formula & symmetry & case & method & remark & result & expt. \\
\hline
D03-ordered triiron aluminide & - & -1.2% axial strain in the [111] direction & PBEsol & - & M$_{orb}$ for the most magnetic atomic species 0.052 μB; energy difference ΔE with respect to the unstrained lattice 2.040 meV atom⁻¹; uniaxial stress (tension positive) -4.542 GPa & - \\
CaV2O6 & C2/m & -1.5% uniaxial strain along [010] & r2SCAN & doubtful & electron band mass 5.74 m_e & - \\
ScHf$_{2}$In$_{3}$ & No. 65 & - & PET-MAD-S 1.6 (machine-learned potential) & without LO-TO splitting & highest optical phonon frequency at Γ 217 cm⁻¹ & - \\
CrTa4VB6 & P2/m & - & MACE-MPA-0 (machine-learned potential) & - & volume per atom 11.2 Å3/atom & - \\
MnNi$_{2}$Li & No. 225 & - & PBEsol & - & volume per atom 11.0 Å3/atom & - \\
Ti$_{2}$P$_{2}$O$_{9}$ & No. 14 & -0.8% axial strain in the [010] direction & MACE-MPA-0 (machine-learned potential) & - & volume per atom 16.1 Å3/atom & unstrained Ti2P2O9 (P-1): volume 14.88 Å³/atom (diffraction) \\
BaRuO$_{4}$ & No. 141 & - & OFR2 & doubtful & electron band mass 7.08 m_e & - \\
Mn$_{2}$IrRh$_{2}$PtAl$_{2}$ & No. 82 & - & HSEsol & - & magnetic moment per atom 1.18 μB/atom & - \\
RuAlO$_{3}$ & No. 148 & - & HSE06 & - & largest atomic spin magnetic moment 0.880 μB & - \\
Pd5Cu & P-6m2 & - & PBEsol+DMFT & - & largest long-lived d-shell local moment in the paramagnetic state 0.147 μB; maximum equal-time d-shell moment 0.734 μB; QP mass enhancement 1.242 & - \\
Ag3P11 & Cm & +2% biaxial strain in the (100) plane, other dimensions held & r²SCANh & - & calculated E$_{gap}$ 1.58 eV & - \\
Sc$_{6}$Co$_{3}$AsP$_{2}$ & No. 5 & at p = 2.5 GPa & PBEsol & - & average DOS within approximately ±0.4 eV of the Fermi level 0.700 states/eV per atom & - \\
Hf$_{4}$Pt$_{3}$Ag & No. 6 & - & PBEsol & - & B$_{0}$ 174 GPa & - \\
FeSi2 & Cmce & at 6 GPa & M08-SO & - & calculated E$_{gap}$ 3.85 eV & FeSi2 (Cmce) at ambient pressure: band gap 0.88 eV (thermal gap extrapolated to 0 K, intrinsic range, resistivity vs temperature) \\
CuHgScTe3 & Cm & - & r²SCAN+SOC & doubtful & harmonic mean of the directional hole effective masses 0.423 m_e & - \\
ordered Sn$_{0.4}$Si$_{0.6}$ & No. 74 & - & TM & doubtful: it includes the strain energy of another functional's geometry & ΔH$_{f}$ 0.15 eV/atom & - \\